Computed values

Compound & Space group & System & Functional & Remark & Result & experimental value \\
\hline
ordered ZnS$_{0.5}$Se$_{0.5}$ & P3m1, #156 & under biaxial strain of -3.6% in the (0001) plane, other dimensions fixed & DFT-PBEsol & - & theoretical smallest valence-to-conduction band gap at the same k-point 1.451 eV & - \\
Ca$_{2}$BiNbO$_{6}$ & P4/mmm, #123 & - & DFT-r2SCAN & - & electronic density of states near the Fermi level (within about 0.2 eV) 0.132 states/eV per atom & - \\
RhPtCuAl$_{3}$ & Pmmm, #47 & - & DFT-PBEsol & - & electronic density of states near the Fermi level (within about 0.2 eV) 0.360 states/eV per atom & - \\
ordered Co$_{2}$Hf$_{0.5}$Zr$_{0.5}$Si$_{2}$ & C2/m, #12 & +1.5% [001] uniaxial strain & WC & - & electronic density of states near the Fermi level (within about 0.2 eV) 0.568 states/eV per atom & - \\
Ti$_{3}$Co$_{3}$GeSi$_{2}$ & P$\bar{6}$2m, #189 & - & DFT-r2SCAN & - & electronic density of states near the Fermi level (within about 0.2 eV) 0.685 states/eV per atom & - \\
In2SeS & Pmn21 & at 4 GPa & DFT-PBE & - & d$_{max}$ from S to its first coordination shell 2.621 Å; volumetric change -14.58 % & - \\
In2GaN3 & Cm & - & GFN1-xTB (tight binding) & - & atomic volume 15.7 Å^3/atom & - \\
CsCl-type cobalt aluminide & - & -1% [111] uniaxial strain & DFT-PBE & - & lowest Γ-point phonon frequency excluding acoustic modes (imaginary reported as negative) 325.4 cm^-1 & - \\
GaBAsP & R3m & +1.5% uniaxial strain along [1-100] & r²SCAN+rVV10 & - & lowest Γ-point phonon frequency excluding acoustic modes (imaginary reported as negative) 102.5 cm^-1 & - \\
ordered GaP$_{0.6}$As$_{0.4}$ & R3m, #160 & +1% axial strain along [0001] at fixed cross-section & DFT-PBEsol & - & theoretical band-gap energy 0.94 eV & unstrained GaP0.6As0.4 (alloy, F-43m): band gap = 2.1 eV (300 K) \\
RuIrO$_{4}$ & P$\bar{4}$2$_{1}$m, #113 & under biaxial strain of +3% in the (110) plane, other dimensions fixed & MACE-MPA-0 (machine-learned potential) & - & strain energy per atom 36.63 meV atom⁻¹; ⟨σ$_{∥}$⟩ (tension positive) 16.72 GPa & - \\
fluorite calcium fluoride & - & +1.5% [110] uniaxial strain & rSCAN & without LO-TO splitting & highest optical phonon frequency at Γ 332 cm^-1 & unstrained CaF2 (fluorite, Fm-3m): highest zone-centre phonon = 323 cm⁻¹ (single crystal, 300 K, Raman spectroscopy) \\
TaIrCo2 & P4/mmm & - & DFT-PBEsol & - & atomic volume 12.7 Å^3/atom & - \\
10H-zinc(II) sulfide & - & - & DFT-PBE & - & formation enthalpy -0.82 eV/atom & ZnS (F-43m): formation enthalpy = -206.1 kJ/mol \\
ordered Al$_{0.75}$Ga$_{0.25}$N & P3m1, #156 & - & HSE06@PBE & - & theoretical band-gap energy 4.46 eV & Al0.75Ga0.25N (alloy, wurtzite, P63mc): band gap = 5.25 eV (film, 300 K, deep-UV photoluminescence) \\
ordered Sn$_{0.25}$Si$_{0.75}$C & P3m1, #156 & biaxially strained by -3% in the (0001) plane & GFN1-xTB (tight binding) & - & atomic volume 11.2 Å^3/atom & - \\
Co$_{4}$TlGaO$_{7}$ & P6$_{3}$/mmc, #194 & - & DFT-r2SCAN & - & net magnetic moment μ 0.00 μ_B/atom & - \\
HfCu$_{2}$Al & P4mm, #99 & same cell size and shape as TiCu$_{2}$Al & DFT-PBE & - & electronic density of states near the Fermi level (within about 0.2 eV) 0.545 states/eV per atom; average Fermi velocity 4.660 10⁵ m/s & - \\
AlB3N4 & Imm2 & - & GFN1-xTB (tight binding) & doubtful: it relaxed to a cell whose proportions differ from the given one's by over 8% & atomic volume 11.5 Å^3/atom & - \\
V$_{3}$B$_{2}$ & P4/mbm, #127 & under +4.5% shear between [001] and [100] & TPSS & - & electronic density of states near the Fermi level (within about 0.2 eV) 0.356 states/eV per atom & - \\
ordered ZnSn$_{0.5}$Si$_{0.5}$O$_{3}$ & P2$_{1}$/c, #14 & - & LAK & - & theoretical band-gap energy 3.22 eV & - \\
GeSi$_{2}$ & P3m1, #156 & biaxially strained by -2.4% in the (11$\bar{2}$0) plane & DFT (LDA) & - & atomic volume 19.5 Å^3/atom & - \\
Tl4PbTe3 & I4/mcm & +2.25% biaxial strain in the (001) plane & DFT-PBEsol & - & strain energy per atom 5.142 meV atom⁻¹; ⟨σ$_{∥}$⟩ (tension positive) 1.293 GPa & - \\
ZrGe$_{2}$S$_{2}$O$_{4}$ & P1, #1 & - & DFT-r2SCAN & - & volumetric mass density 3.844 g/cm³; mean nearest-neighbor separation 1.869 Å; length of lattice vector a 4.904 Å; b 5.738 Å; lattice parameter c 5.882 Å & - \\